Simulation summary

crystal  symmetry  case  theory  remark  result  observed
HfWO5  Pmc21  -  r²SCAN  doubtful  theoretical band gap Eg 1.16 eV  -
Al₆La  P4/nbm  -  GGA-PBE  -  DOS within ~0.4 eV of EF 0.268 states/eV per atom  -
Ni₂WFe₇  Amm2  -  EAM (force field)  doubtful: it relaxed to a cell whose proportions differ from the given one's by over 8%  mean atomic volume 12.1 Å³ per atom  -
Fe₂AsCl  -  Te incorporated on the Cl sublattice (TeCl) in a sheet, x_Te = 11.1%  GGA-PBEsol  doubtful  WF 5.14 eV  -
InScN₂  P3m1  -  r²SCAN  -  G_VRH 50.66 GPa; aggregate Young's modulus Y (VRH) 135.9 GPa; elastic modulus C11 231.4 GPa; elastic modulus C12 124.8 GPa  -
In3GaSe4  P3m1  neutral F interstitial, 32-atom cell  PBE+D3(BJ)  -  maximum host-atom displacement 0.097 Å  -
zinc-blende SnGe  -  Al incorporated on the Sn sublattice (AlSn), x_Al = 25%  LDA  -  DOS within ~0.4 eV of EF 0.290 states/eV per atom  -
Ga₃InS₄  P3m1  Te incorporated on the S sublattice (TeS) (site 2 of 4), 1 in every 16 substituted  r2SCAN+D3(BJ)  -  substitution energy 1.03 eV  -
BiSrO₂Cl  Cmcm  -  HSE06+D3(BJ)  -  theoretical band gap Eg 4.45 eV  band gap = 3.5 eV (powder)
Sn2STe  R-3m  (11-20) surface, 8.5 Å film  PET-OMat-S (machine-learned potential)  -  surface energy γ 0.13 J/m^2  -
SnCuMg  F4̄3m  Cd incorporated on the Mg sublattice (CdMg), 1 in every 8 substituted  r²SCAN  -  length of lattice vector a 6.188 Å; average distance from the dopant site to its 4 nearest neighbors 2.693 Å; change in cell volume per atom 0.563 %  -
eta2-CuAl  C2/m  neutral vacant Al site (VAl) (next to 6 Al and 6 Cu), calculated in a cell of 30 atoms  GGA-PBEsol  -  DOS within ~0.4 eV of EF 0.236 states/eV per atom  -
GaScO₃  R3c  -  AM05  -  mean atomic volume 10.7 Å³ per atom  -
Hf₃O₈(010) surface  Cmmm  11.2 Å thin film  GGA-PBE  -  DOS within ~0.2 eV of EF 1.217 states/eV per atom  -
MgCdSSe  P3m1  (11-20) surface, 8.3 Å film  GGA-PBE  -  IP 6.23 eV  -
Cd₂Mg₄P₂I₅Cl  I4/mmm  -  GGA-PBE  -  E_f -0.65 eV atom⁻¹  -
pyrite-type silicon diphosphide  Pa3̄  -  r²SCAN  -  DOS within ~0.4 eV of EF 0.102 states/eV per atom  -
M'-yttrium orthotantalate(010) surface  -  16.6 Å thin film  r2SCAN+D3(BJ)  -  IP 7.89 eV  -
Hf₂SrBaO₆  I4̄2m  -  MACE-MPA-0+D3(BJ) (machine-learned potential)  -  E_f -3.62 eV atom⁻¹  -
Sn₂SSe₃  P2₁/m  nanosheet, 1 monolayer  LAK  -  E_vac − E_CBM 5.02 eV  -
P-aurous bromide  -  nanosheet, 1 monolayer  r2SCAN+D3(BJ)  -  cleavage energy 0.27 J/m^2  -
Al₅GaSb₆  Cm  neutral vacant Sb site (VSb) (site 4 of 6), 36-atom cell, chemical potentials of the pure elements  MACE-MPA-0 (machine-learned potential)  -  formation enthalpy 3.04 eV  -
magnesium telluride  Cmc2₁  Bi incorporated on the Te sublattice (BiTe), 1-in-16 doping, with +1.5% equibiaxial strain parallel to (101̄0)  vdW-DF-cx  doubtful: it includes the strain energy of another functional's geometry  substitution energy 2.63 eV  -
AlGaIn₄N₆(010) surface  Cm  10.2 Å thin film  MACE-MPA-0 (machine-learned potential)  -  surface energy γ 1.43 J/m^2  -
Pb₂K  Fd3̄m  -  r2SCAN+rVV10  doubtful: it includes the strain energy of another functional's geometry  E_f -0.23 eV atom⁻¹  -
InSn  Cmme  (010) surface, 9.3 Å film  GGA-PBE  -  WF 3.92 eV  -
Zn₃SeTe₂(112̄0) surface  P3m1  6.4 Å thin film  GGA-PBE  -  theoretical band gap Eg 1.77 eV  -
orthorhombic magnesium germanium nitride(010) surface  Pna2₁  10.0 Å thin film  PET-OMat-S (machine-learned potential)  -  surface energy γ 1.65 J/m^2  -
HfTi3Si4  Pmmm  -  GGA-PBE  -  mean atomic volume 15.5 Å³ per atom  -
GeSi5  Imm2  (100) surface, 7.8 Å film, hydrogen-capped  r²SCAN  -  E_vac − E_CBM 3.42 eV  -
TiHfN₂Cl₂  P2₁/m  nanosheet, 2-layer  HSE  -  theoretical band gap Eg 2.19 eV  -
tungsten(VI) sulfide  Pm3̄m  vanadium incorporated on the W sublattice, 1 in every 8 substituted  PET-OMat-S (machine-learned potential)  -  substitution energy -0.50 eV  -